[PBEsol] BAlNP (space group R3m), (112̄0) face, 6.3 Å film: ionization potential = 5.26 eV
[SevenNet-0 (machine-learned potential)] TaW₂N₃ (space group P6̄2c): enthalpy of formation = -0.43 eV/atom
[PBEsol] Mg₃Zn₂CdS₃Se₃ (space group P31m): V/N = 23.4 Å³ per atom
[PBEsol] CrFeAs (space group P4/nmm) (remark: doubtful): electronic density of states near the Fermi level (within about 0.2 eV) = 0.812 states/eV per atom, spin polarization near the Fermi level = 57.42 %, maximum spin magnetic moment on a single atom = 1.743 Bohr magnetons [experimental value: CrFeAs (P-62m): ordered moment = 1.38 μB (single crystal, for Cr, 2.5 K, single-crystal neutron diffraction)]
[GLLB-SC] CdZnSe2 (space group R3m), (11-20) surface, 8.3 Å film: calculated band gap Eg = 2.85 eV [experimental value: bulk CdZnSe2 (alloy, F-43m): band gap = 2.1 eV (experimental value quoted from Adachi's 2009 compilation)]
[LDA] RuNiSi4 (space group P4/mmm), Mn substituting for Ru, 1 in 4: electronic density of states near the Fermi level (within about 0.4 eV) = 0.436 states/eV per atom, spin polarization near the Fermi level = -6.93 %, total magnetic moment per cell = 0.759 Bohr magnetons, maximum spin magnetic moment on a single atom = 0.655 Bohr magnetons
[PBEsol] In2AlN3 (space group P3m1), Pb substituting for Al (site 2 of 2), 1 in 6: substitutional energy = 3.82 eV
[PBEsol] Sr₂TiRuO₆ (space group I4/m) (remark: doubtful: it includes the strain energy of another functional's geometry): enthalpy of formation = -2.74 eV/atom
[HSEsol] FeSi-type RuSi (space group P213) (remark: doubtful: the step to a band edge, which was taken from another method's bands, may not hold here): calculated direct gap Eg,dir = 0.753 eV [experimental value: band gap = 0.31 eV (activated resistivity)]
[WC] full-Heusler NbFe₂Al (space group Fm3̄m), neutral Nb-on-Al antisite (Nb(Al)), 32-atom cell, from the pure elements (remark: doubtful: it includes the strain energy of another functional's geometry): defect formation energy = 1.70 eV
[HSE06@PBE] BaSeS₃ (space group P2₁/m), (001) face, 13.6 Å film: conduction band minimum below the vacuum level = 3.53 eV
[HSEsol] SnBiSbTe4 (space group R3m): calculated band gap Eg = 0.45 eV
[r²SCAN+D3(BJ)] SrBiS₂F (space group P4/nmm), freestanding sheet, 2 layers: conduction band minimum below the vacuum level = 4.36 eV
[r2SCAN] Hf₂Ag (space group I4/mmm), Sc substitutional on Hf (Sc(Hf)), 5.56% Sc: a = 3.198 Å, c-axis length = 11.95 Å, mean dopant-site bond length (CN = 12) = 3.090 Å, change in average atomic volume = 0.129 %
[PBEsol] GaAl₄Sb₅ (space group Imm2), neutral Sb-on-Al antisite (Sb(Al)) (site 1 of 2), 30-atom cell, from the pure elements: defect formation energy = 1.69 eV
[LDA] CrFeB₄ (space group P6̄m2), neutral Cr-on-Fe antisite (Cr(Fe)), 24-atom cell (remark: doubtful: the k-mesh, or the interpolation on it, may be too coarse): spin polarization near the Fermi level = 0.98 %, total magnetic moment per cell = 0.511 Bohr magnetons, maximum spin magnetic moment on a single atom = 0.136 Bohr magnetons
[HSE06] In₃PAs₂ (space group I4̄m2), neutral As self-interstitial (Asᵢ), under -1.5% of biaxial strain in the (001) plane, 30-atom cell (remark: doubtful): total magnetic moment per cell = 1 Bohr magnetons
[PET-OMat-S (machine-learned potential)] Ga₂Al₂SbAs₃ (space group R3m), (112̄0) face, 4.1 Å film: surface energy σ = 0.46 J/m²
[PBE+D3(BJ)] Ta₂WMoS₈ (space group Pmm2), neutral Ta self-interstitial (Taᵢ), 24-atom cell: largest atomic shift in the host crystal = 0.115 Å
[PBEsol] anti-CdI2-type Ti2O (space group P-3m1), (10-10) surface, 10.2 Å film: electronic density of states near the Fermi level (within about 0.2 eV) = 1.199 states/eV per atom
[PBEsol] MgHg3ZnTe5 (space group Imm2), (100) surface, 4.5 Å film: calculated direct gap Eg,dir = 1.512 eV
[PBEsol] PbSnSSe (space group R3m), Al substitutional on Sn (Al(Sn)), 1 in 7: substitutional energy = -0.10 eV
[r2SCAN] InAlAs₂ (space group P3m1), (112̄0) face, 6.2 Å film: conduction band minimum below the vacuum level = 4.34 eV
[r2SCAN] SnSi₅ (space group Imm2), (010) face, 17.8 Å film, hydrogen-capped: conduction band minimum below the vacuum level = 3.65 eV
[PBE] WTiO4 (space group I-4m2), (100) surface, 3.9 Å film: mean nearest-neighbour (NN) spacing = 1.861 Å, height difference between the highest and lowest nuclei in the film = 2.885 Å, shortest interatomic contact = 1.773 Å
[HSE06] Bi₂Sb₂Se₃Te₃ (space group P1): calculated largest gap near EF = 0.445 eV, calculated occupied-unoccupied gap = 0.445 eV
[LDA] Al₂NP (space group P3m1), C substitutional on N (C(N)), 1 in 9: a = 3.409 Å, c-axis length = 5.827 Å, mean dopant-site bond length (CN = 4) = 1.992 Å, change in average atomic volume = -0.140 %
[PBEsol] Mo5B2Si (space group I4/mcm), Cr substituting for Mo (4-fold site), 10% Cr: a = 5.942 Å, c-axis length = 10.99 Å, mean dopant-site bond length (CN = 4) = 2.323 Å, change in average atomic volume = -2.152 %
[r2SCAN] Ta₄NbVC₄ (space group C2/m): a = 14.83 Å, lattice parameter b = 3.121 Å, c-axis length = 5.399 Å, β angle of the conventional unit cell = 97.04 degrees
[rSCAN] LuScTa₂O₈ (space group Cm): conduction-band effective mass = 1.01 mₑ
[rev-vdW-DF2] 1T-PtSe₂ (space group P3̄m1), neutral Se-site vacancy (V(Se)), 27-atom cell, Pt-rich (remark: doubtful: it includes the strain energy of another functional's geometry): defect formation energy = 1.62 eV
[MACE-MPA-0 (machine-learned potential)] ScZnInO₄ (space group R3m), neutral O self-interstitial (Oᵢ), 28-atom cell, from the pure elements: defect formation energy = 0.81 eV